{"formula": "YGa2", "sg": "P6/mmm", "xc": "DFT-PBE", "energy of formation [eV/atom]": -0.67, "experimental value": "formation enthalpy = -204.3 kJ/mol (powder, high-temperature direct synthesis calorimetry)"}
{"formula": "Li7Rh5Ir2B4", "sg": "Cmmm", "xc": "DFT-r2SCAN", "energy of formation [eV/atom]": -0.44}
{"formula": "NaAgAl₂S₄", "sg": "I4̄, #82", "xc": "DFT-r2SCAN", "energy of formation [eV/atom]": -1.16}
{"formula": "ScZrAl₂", "sg": "R3m, #160", "xc": "DFT-r2SCAN", "energy of formation [eV/atom]": -0.49}
{"formula": "Zr₅O₈Se₂", "sg": "I4̄m2, #119", "xc": "DFT-r2SCAN", "energy of formation [eV/atom]": -3.25}
{"formula": "Ni₂CoTe₂", "sg": "P2₁/m, #11", "xc": "DFT-PBE", "energy of formation [eV/atom]": -0.11}
{"formula": "Li₂RhF₆", "sg": "P4₂/mnm, #136", "xc": "DFT-PBE", "energy of formation [eV/atom]": -2.20}
{"formula": "LiV₂F₆", "sg": "P4₂/mnm, #136", "xc": "r2SCANh", "energy of formation [eV/atom]": -3.38}
{"formula": "FeCrO₃", "sg": "R3c, #161", "xc": "DFT-HSE06", "energy of formation [eV/atom]": -2.05}
{"formula": "VBrCl", "sg": "Pbcm, #57", "xc": "r2SCAN+U+rVV10", "energy of formation [eV/atom]": -1.26}
{"formula": "cubic NiO", "xc": "PBE+U", "energy of formation [eV/atom]": -1.18, "experimental value": "formation enthalpy = -239.7 kJ/mol, or -1.242 eV/atom (298 K, Kubaschewski thermochemical tables)"}
{"formula": "AcOBr", "sg": "P4/nmm, #129", "xc": "r2SCAN+D4", "energy of formation [eV/atom]": -3.34}
{"formula": "ScFeSi", "sg": "Pnma, #62", "case": "spin-paired calculation", "xc": "DFT-r2SCAN", "energy of formation [eV/atom]": -0.52}
{"formula": "Co₂Pt₈Si", "sg": "P4/mmm, #123", "xc": "DFT-r2SCAN", "energy of formation [eV/atom]": -0.25}
{"formula": "B₄H₄S₆", "sg": "P1, #1", "xc": "DFT-r2SCAN", "energy of formation [eV/atom]": -0.34}
{"formula": "Pt₂BeAl", "sg": "P2₁, #4", "xc": "DFT-r2SCAN", "energy of formation [eV/atom]": -0.84}
{"formula": "Y₂ThSi₃", "sg": "Cmcm, #63", "xc": "DFT-r2SCAN", "energy of formation [eV/atom]": -0.81}
{"formula": "RbCaBr3", "sg": "Pnma", "xc": "DFT-r2SCAN", "energy of formation [eV/atom]": -2.22}
{"formula": "Ti₂SbTe", "sg": "P3̄m1, #164", "xc": "DFT-r2SCAN", "energy of formation [eV/atom]": -0.65}
{"formula": "YHfF₇", "sg": "Ama2, #40", "xc": "DFT-r2SCAN", "energy of formation [eV/atom]": -4.24}
{"formula": "AgAuGa₂O₄", "sg": "R3m, #160", "xc": "DFT-r2SCAN", "energy of formation [eV/atom]": -1.38}
{"formula": "CsTlBaTe₃", "sg": "Cmcm, #63", "xc": "DFT-PBE", "energy of formation [eV/atom]": -0.96}
{"formula": "AgPO₃", "sg": "P4₁22, #91", "xc": "DFT-PBE", "energy of formation [eV/atom]": -1.51}
{"formula": "VOBr", "sg": "Pmmn, #59", "xc": "r2SCAN+U", "energy of formation [eV/atom]": -1.88}
{"formula": "C₂NS₂Cl₃", "sg": "P1̄, #2", "xc": "PBE+D3", "energy of formation [eV/atom]": -0.02}
{"formula": "Ta₂Re₂Co₃", "sg": "P6/mmm, #191", "xc": "DFT-r2SCAN", "energy of formation [eV/atom]": -0.09}
{"formula": "LiSi₄C₂N₃", "sg": "Cmc2₁, #36", "xc": "DFT-r2SCAN", "energy of formation [eV/atom]": -0.81}
{"formula": "LaRu3As2", "sg": "P6/mmm", "xc": "DFT-r2SCAN", "energy of formation [eV/atom]": -0.57}
{"formula": "double perovskite Ba₂MnWO₆", "xc": "r2SCAN+U", "energy of formation [eV/atom]": -2.79}
{"formula": "Zr₃Ni₂PtAl₃", "sg": "P6̄2m, #189", "xc": "DFT-r2SCAN", "energy of formation [eV/atom]": -0.81}
{"formula": "KLaCu₂Sb₂", "sg": "Pnnm, #58", "xc": "DFT (LDA)", "energy of formation [eV/atom]": -0.52}
{"formula": "Zr₄CdGa₂", "sg": "Cmmm, #65", "xc": "DFT-r2SCAN", "energy of formation [eV/atom]": -0.42}